Within r2SCAN+rVV10, F2 Ge2 O1 (C2/m) (ε_biax = -1.5% in the (001) plane, all other strains zero) (remark: doubtful: two programs disagree under rev-vdW-DF2) is found to have a mean distance to the nearest neighbour of 1.913 Å and a longest distance from Ge to its first shell of neighbours of 1.932 Å. A two-dimensional crystal of Hf1 S1 Se1 (in-plane εxx = εyy = +0.8%) was studied in PBEsol, where its electron affinity equals 5.18 eV. cubic perovskite barium titanium oxide was studied in PBE, where its mean electron effective mass equals 0.60 electron masses. In the lab, BaTiO3 (P4mm) shows an electron mass of 6.5 m_e. Ag2 In1 Mg1 (Fm-3m) was studied in LDA, where its volume equals 17.5 Å³ per atom. WMo3O12 (Pm) (-0.5% biaxial strain in the (001) plane) was studied in rev-vdW-DF2, where its volume equals 12.7 Å³ per atom. As1 B1 Ga1 Sb1 (P3m1) was studied in LDA (VWN), where its density of states within about 0.2 eV of the Fermi level equals 0.401 states/eV per atom and its mean Fermi velocity equals 8.333 10⁵ m/s. Au3 Fe1 Zr2 (R-3m) was studied in optB86b-vdW (remark: doubtful), where its density of states within about 0.2 eV of the Fermi level equals 1.043 states/eV per atom. Within MACE-MPA-0 (machine-learned potential), Ce1 La1 Zn4 (Imm2) ((001) in-plane biaxial strain of -1.5%) is found to have a volume of 21.7 Å³ per atom. Cd3 Ge1 In2 O8 (Cm) was studied in PBEsol (remark: doubtful: the gap is so narrow that the bands may be inverted), where its mean electron effective mass equals 0.14 electron masses. Within LDA, In4GaBi5 (R3m) (remark: doubtful) is found to have a density of states within about 0.2 eV of the Fermi level of 0.140 states/eV per atom. HoCoCd2Ga3 (P-4m2) (-3% biaxial strain in the (001) plane) was studied in PBE, where its volume equals 18.9 Å³ per atom. Within PET-MAD-S 1.6 (machine-learned potential), Al1 B4 Zr1 (Pmmm) (remark: without LO-TO splitting) is found to have a highest zone-center phonon frequency of 869 cm⁻¹. Within PBE, Au3 Cd1 (Pm-3m) (at a pressure of 6 GPa) is found to have a volume of 17.8 Å³ per atom. In the lab, Au3 Cd1 (P4/mmm) at ambient pressure shows a volume of 17.46 Å³/atom (diffraction). Within WC, Fe2 Mn1 Ni9 (P4/mmm) ((001) in-plane biaxial strain of +1%) is found to have a net magnetic moment of 1.20 μB per atom. Within PBEsol, Ca2 O6 Pb1 Ru1 (P4/mmm) is found to have a volume of 13.4 Å³ per atom. Ba1 O9 Sr2 Zr3 (P-3m1) was studied in rigid-ion Morse (force field), where its lowest optical phonon at the zone centre (negative if imaginary) equals 31.03 cm⁻¹.